Calculated properties

* rhombohedral CrGeTe₃ (R3̄), at 300 K: r2SCAN+rVV10 lattice contribution to the thermal conductivity 8.5 W/(m·K), isotopically pure lattice thermal conductivity 8.8 W/(m·K), phonon thermal conductivity κ_ph in grains of size 100 nm 4.2 W/(m·K), thermal diffusivity of the lattice 6.1 mm²/s, heat capacity at constant volume (C_v) 1.39 MJ/(m³ K), anharmonic phonon linewidth as a percentage of phonon frequency (weighted by heat capacity) 0.90; vs experimental value: thermal conductivity = 1.4 W/(m K) (polycrystal, 95% dense, 295 K, laser flash)
* tetragonal BeIn₂Se₄ (I4̄2m), at 300 K: r2SCAN+rVV10 a-axis lattice thermal conductivity 6.4 W/(m·K), b-direction phonon thermal conductivity k_ph 6.4 W/(m·K), κ_L along c 7.7 W/(m·K)
* ahlfeldite (NiSeO₃·2H₂O), at 300 K: r2SCAN+U a-axis lattice thermal conductivity 3.7 W/(m·K), b-direction phonon thermal conductivity k_ph 2.8 W/(m·K), κ_L along c 2.9 W/(m·K)
* trigonal YRhTeO₆ (P3̄1c), at 300 K: r²SCAN lattice contribution to the thermal conductivity 14 W/(m·K), isotopically pure lattice thermal conductivity 14 W/(m·K), phonon thermal conductivity κ_ph in grains of size 100 nm 8.0 W/(m·K), thermal diffusivity of the lattice 5.6 mm²/s, heat capacity at constant volume (C_v) 2.43 MJ/(m³ K), anharmonic phonon linewidth as a percentage of phonon frequency (weighted by heat capacity) 0.70